Computed values

| formula | space group | system | method | remark | result | experiment |
|---|---|---|---|---|---|---|
| Cd3HgSe2Te2 | Cmm2, No. 35 | - | HSE | - | calculated energy gap 0.9 eV | - |
| TiAgAl2 | Fm-3m | - | GGA-PBEsol | - | bulk elastic modulus 109 GPa | - |
| CsMg4SbBi2 | P4/mmm, No. 123 | - | HISS | - | calculated Eg (direct) 1.537 eV | - |
| ZrTeS4 | P2/m, No. 10 | - | r²SCAN+D3(BJ) | - | a-axis lattice constant 5.834 Å; unit-cell edge length b 3.724 Å; c lattice constant 6.563 Å; volumetric mass density 4.043 g cm⁻³; mean nearest-neighbour distance 2.587 Å; lattice angle β of the conventional cell 90.52 ° | - |
| magnesium silicide | Fm-3m, No. 225 | at 1.5 GPa | r²SCAN | - | cell volume per atom 21 Å³ per atom | Mg2Si (Fm-3m) at ambient pressure: volume = 21.22 Å³/atom (diffraction) |
| Sr3SSe2 | P-3m1, No. 164 | +1% uniaxial strain along [1-100] | HSE | - | softest optical mode frequency at q = 0 (negative if unstable) 76.88 cm^-1 | - |
| Be4Li4AsP3 | Imm2, No. 44 | - | HSE12 | - | calculated energy gap 2.3 eV | - |
| InAg2Au3 | P-6m2, No. 187 | +1.5% shear strain between [11-20] and [0001] | BEEF-vdW | - | calculated energy gap 0.0 eV | - |
| InNi2Al | P63/mmc, No. 194 | - | r²SCAN | - | cell volume per atom 14 Å³ per atom | - |
| cadmium cyanamide | I-42d, No. 122 | - | HSE | doubtful: it includes the strain energy of another functional's geometry | formation energy per atom 0.1 eV per atom | - |
| AgAuSc | I4mm, No. 107 | +2% uniaxial strain along [110] | HSE | - | cell volume per atom 19 Å³ per atom | - |
| Hg5S4Te | I-4m2, No. 119 | - | HISS | - | calculated energy gap 0.3 eV | - |
| IrSnTe4 | C2/m | +1.5% uniaxial strain along [001] | r²SCAN | - | cell volume per atom 29 Å³ per atom | - |
| Ir8MnTi | P4/m, No. 83 | - | GGA-PBEsol | - | formation energy per atom -0.3 eV per atom | - |
| Li3Te | Pm-3m | on the lattice of Ag3Te | optB86b-vdW | - | calculated energy gap 0.0 eV | - |
| VSSe | P63mc, No. 186 | - | DFT-LDA | - | net magnetic moment μ 0.0 μB/atom | - |
| LuGeBi | Cmcm | on the lattice of YGeBi | GGA-PBEsol | - | calculated energy gap 0.0 eV | - |
| Rb2BeCdAs2 | P-4m2 | - | PET-MAD-S 1.6 (machine-learned potential) | - | cell volume per atom 27 Å³ per atom | - |
| elpasolite CuNaK2F6 | - | - | WC | - | largest local spin magnetic moment μ_spin 1.111 μ_B | - |
| OsLaRa2O6 | Fm-3m, No. 225 | - | HSE | not the ground state | calculated energy gap 1.8 eV | - |
| dicalcium silicate | P21/m, No. 11 | - | r²SCAN+D3(BJ)-ATM | - | formation energy per atom -3.3 eV per atom | Ca2SiO4 (β, P21/c): formation enthalpy = -2307.5 kJ/mol |
| Al5As4Sb | I-4 | -1.6% uniaxial strain along [001] | HSE | - | calculated Eg (direct) 2.485 eV | - |
| Co8Pd | I4/mmm, No. 139 | +1% biaxial strain in the (001) plane | PBEsol+SOC | - | density of states within about 0.2 eV of the Fermi energy 1.145 states/eV per atom; largest local spin magnetic moment μ_spin 1.703 μ_B; largest orbital moment magnitude on any atom 0.080 μ_B | - |
| BiBaLi2P | I4mm, No. 107 | - | GGA-PBEsol | without LO-TO splitting | highest phonon wavenumber at q = 0 (without LO–TO splitting) 361 cm^-1 | - |